DFT results

hybrid DFT (HSE06) gives a Tl$_{\mathrm{K}}$ center in K$_2$TiF$_6$ (No. 164) (1 of 6 replaced) a calculated largest energy gap near the Fermi level of 5.279 eV and a calculated electronic gap between occupied and empty levels of 5.279 eV.

DFT-PBEsol gives InGa2AlO6 (R3) a calculated largest energy gap near the Fermi level of 2.612 eV and a calculated electronic gap between occupied and empty levels of 2.612 eV.

HSE06@PBE gives a neutral As$_{\mathrm{P}}$ center in ordered AlP$_{0.5}$As$_{0.5}$ (No. 160) (simulation box of 28 atoms) a calculated largest energy gap near the Fermi level of 2.076 eV and a calculated electronic gap between occupied and empty levels of 2.076 eV.

hybrid DFT (HSE06) gives Ga$_3$PAs$_2$ (No. 156) a calculated largest energy gap near the Fermi level of 1.324 eV and a calculated electronic gap between occupied and empty levels of 1.324 eV.

HSE06@PBE predicts that a Sb$_{\mathrm{As}}$ center in In$_3$P$_2$As (No. 119) (1 of 5 replaced) has a calculated largest energy gap near the Fermi level of 0.854 eV and a calculated electronic gap between occupied and empty levels of 0.854 eV.

HSE06@PBE gives a neutral Va$_{\mathrm{S}}$ center (site 2 of 2) in NaS (No. 157) (simulation box of 36 atoms) a calculated largest energy gap near the Fermi level of 2.234 eV and a calculated electronic gap between occupied and empty levels of 2.234 eV.

LDA+U predicts that Ba2ZrTiO6 (P4mm) has a calculated largest energy gap near the Fermi level of 2.599 eV and a calculated electronic gap between occupied and empty levels of 2.599 eV. In the lab, Ba2ZrTiO6 (alloy, Pm-3m) shows a band gap of 3.3 eV (diffuse reflectance).

HSEsol predicts that Sb$_2$FeGaO$_6$ (No. 146) has a calculated largest energy gap near the Fermi level of 2.854 eV, a calculated electronic gap between occupied and empty levels of 2.854 eV and a maximum spin magnetic moment on a single atom of 4.181 μ_B.

rev-vdW-DF2 predicts that Cl substituting for S in GeSb2STe3 (R3m) (1 in 4) has a calculated largest energy gap near the Fermi level of 0.220 eV and a calculated electronic gap between occupied and empty levels of 0.000 eV.

DFT-PBEsol gives a Br$_{\mathrm{S}}$ center (next to 4 Zn) in ordered Cd$_{0.5}$Zn$_{0.5}$S$_{0.5}$Se$_{0.5}$ (No. 156) (12.5% Br-doped) (remark: doubtful: the cells may differ in a second way, such as a distortion that only some of them made, so their differences needn't come from the stated change) a calculated largest energy gap near the Fermi level of 0.412 eV. As measured, Cd0.5Zn0.5S0.5Se0.5 (wurtzite, P63mc) has a band gap of 2.45 eV (film, 300 K, optical transmission).

r2SCAN+D3(BJ) gives a Hg$_{\mathrm{Ga}}$ center (4-fold site) in K$_2$Ga$_3$ (No. 139) (16.7% Hg-doped) a calculated largest energy gap near the Fermi level of 0.206 eV and a calculated electronic gap between occupied and empty levels of 0.000 eV.

DFT-PBEsol gives a neutral Va$_{\mathrm{N}}$ center (site 2 of 8) in ordered Si$_{0.5}$Ge$_{2.5}$N$_4$ (No. 9) (simulation box of 28 atoms) (remark: doubtful) a calculated largest energy gap near the Fermi level of 1.200 eV.

PBE0@PBE gives a neutral Se$_{\mathrm{S}}$ center (site 3 of 3) in ordered SnS$_{1.25}$Se$_{0.75}$ (No. 160) (simulation box of 24 atoms) a calculated largest energy gap near the Fermi level of 2.052 eV and a calculated electronic gap between occupied and empty levels of 2.052 eV. Measurements on undoped SnS1.25Se0.75 (alloy, P-3m1) find an optical gap of 1.71 eV (300 K, piezoreflectance).

RPBE gives SnSiO4 (P-421m) a calculated largest energy gap near the Fermi level of 1.842 eV and a calculated electronic gap between occupied and empty levels of 1.842 eV.

HSE06@PBE predicts that a neutral Li$_{\mathrm{i}}$ center in Y$_2$O$_3$ (No. 167) (simulation box of 30 atoms) has a calculated largest energy gap near the Fermi level of 4.748 eV, a calculated electronic gap between occupied and empty levels of 1.063 eV, a total magnetic moment per cell of 1 μ_B and a maximum spin magnetic moment on a single atom of 0.117 μ_B. In the lab, undoped Y2O3 (Ia-3) shows a band gap of 5.6 eV (approximate value).

hybrid DFT (HSE06) gives ordered Ge$_{0.5}$Si$_{0.5}$O$_2$ (No. 5) a calculated largest energy gap near the Fermi level of 6.007 eV and a calculated electronic gap between occupied and empty levels of 6.007 eV.

optB88-vdW predicts that a P$_{\mathrm{S}}$ center (site 4 of 6) in ordered BiSbS$_{1.5}$Se$_{1.5}$ (No. 6) (16.7% P-doped) has a calculated largest energy gap near the Fermi level of 0.791 eV and a calculated electronic gap between occupied and empty levels of 0.000 eV.

HSE06@PBE predicts that a F$_{\mathrm{O}}$ center in SiGeN$_2$O (No. 4) (25% F-doped) has a calculated largest energy gap near the Fermi level of 1.945 eV, a calculated electronic gap between occupied and empty levels of 1.582 eV, a total magnetic moment per cell of 1 μ_B and a maximum spin magnetic moment on a single atom of 0.216 μ_B.

HSE06@PBE gives a neutral O vacancy (site 2 of 4) in CdZnW2O8 (P2) (24-atom cell) a calculated largest energy gap near the Fermi level of 2.372 eV and a calculated electronic gap between occupied and empty levels of 2.372 eV.

HSE06@PBE gives GeSi5N8 (Pm) a calculated largest energy gap near the Fermi level of 5.457 eV and a calculated electronic gap between occupied and empty levels of 5.457 eV.

vdW-DF-C09 predicts that PbHfO3 (Pbam) has a calculated largest energy gap near the Fermi level of 2.665 eV and a calculated electronic gap between occupied and empty levels of 2.665 eV. As measured, it has a band gap of 3.4 eV (perovskite, optical measurement).

HSE06+D3(BJ) predicts that a neutral Va$_{\mathrm{In}}$ center in ordered In$_{0.5}$Al$_{0.5}$P$_{0.5}$As$_{0.5}$ (No. 156) (simulation box of 36 atoms) has a calculated largest energy gap near the Fermi level of 0.753 eV, a calculated electronic gap between occupied and empty levels of 0.000 eV and a maximum spin magnetic moment on a single atom of 0.127 μ_B.

DFT (r2SCAN) predicts that an Al$_{\mathrm{Zn}}$ center (site 4 of 4) in ordered Mg$_{0.375}$Zn$_{0.625}$O (No. 8) (1 of 10 replaced) has a calculated largest energy gap near the Fermi level of 2.142 eV and a calculated electronic gap between occupied and empty levels of 0.000 eV.

LDA+U gives WMoS2Se2 (P-6m2) a calculated largest energy gap near the Fermi level of 0.594 eV and a calculated electronic gap between occupied and empty levels of 0.594 eV. In experiments on WMoS2Se2 (alloy, P63/mmc), the optical gap is 1.74 eV (nanostructure, UV-Vis absorbance).

HSE06@PBE gives KRbSn$_2$O$_3$ (No. 166) a calculated largest energy gap near the Fermi level of 1.746 eV and a calculated electronic gap between occupied and empty levels of 1.746 eV.

r2SCAN+rVV10 predicts that YN (No. 194) has a calculated largest energy gap near the Fermi level of 1.083 eV and a calculated electronic gap between occupied and empty levels of 1.083 eV. In the lab, YN (Fm-3m) shows a band gap of 1.5 eV.

HSE06@PBE gives AlTaO$_4$ (No. 109) a calculated largest energy gap near the Fermi level of 4.569 eV and a calculated electronic gap between occupied and empty levels of 4.569 eV.

hybrid DFT (HSE06) gives a neutral Sn$_{\mathrm{Ge}}$ center (6-fold site) in SnGe$_2$N$_4$ (No. 74) (simulation box of 28 atoms) a calculated largest energy gap near the Fermi level of 1.859 eV and a calculated electronic gap between occupied and empty levels of 1.859 eV.

DFT-PBE predicts that a neutral Al vacancy in zinc-blende AlAs (F-43m) (54-atom cell) (remark: doubtful: the moment doesn't fit the electron count, so bands are partly filled on this k-mesh) has a calculated largest energy gap near the Fermi level of 1.142 eV and a calculated electronic gap between occupied and empty levels of 0.000 eV. As measured, undoped AlAs (cubic, F-43m) has a band gap of 2.16 eV (indirect).

PBE0@PBE gives ordered Cd$_{0.6}$Zn$_{0.4}$S (No. 8) a calculated largest energy gap near the Fermi level of 2.957 eV and a calculated electronic gap between occupied and empty levels of 2.957 eV.

PBE0@PBE gives a neutral Va$_{\mathrm{Cd}}$ center (next to 2 S and 2 Te) in Cd$_2$Zn$_4$S$_3$Te$_3$ (No. 8) (simulation box of 36 atoms) a calculated largest energy gap near the Fermi level of 2.275 eV and a calculated electronic gap between occupied and empty levels of 2.275 eV.

RPBE gives Sr2H2ClBr (P4mm) a calculated largest energy gap near the Fermi level of 3.994 eV and a calculated electronic gap between occupied and empty levels of 3.994 eV.